| compound | space group | functional | cell volume per atom [Å^3/atom] | measured |
|---|---|---|---|---|
| HfSnO4 | Cmmm | r2SCAN+rVV10 | 12.3 | - |
| barium holmium tantalate (Ba₂HoTaO₆) | I4/m | DFT-r2SCAN | 15.0 | - |
| CaCu3Sn4O12 | Im-3 | r2SCAN+U | 11.3 | - |
| LiCaBi | Pnma | DFT-HSE06 | 26.0 | - |
| CaSiO3 | P21/c | DFT-r2SCAN | 12.3 | CaSiO3 (P-1): volume 12.56 Å³/atom (diffraction) |
| orthorhombic CaGe₂O₅ | - | DFT-HSE06 | 10.9 | CaGe2O5 (P1): volume 11.28 Å³/atom (diffraction) |
| Na2ZnSiTe4 | I-42m | DFT-r2SCAN | 28.7 | - |
| La₂MgFeO₆ | C2/m | DFT-r2SCAN | 11.9 | - |
| MnFe₃O₅ | Cmcm | r2SCAN+U | 10.2 | - |
| HgSbAs | R3m | rev-vdW-DF2 | 29.6 | - |
| Rb₂Pd₃Se₄ | Fddd | r2SCAN+rVV10 | 26.2 | - |
| Mg3MoN4 | Pmn21 | DFT-r2SCAN | 12.8 | - |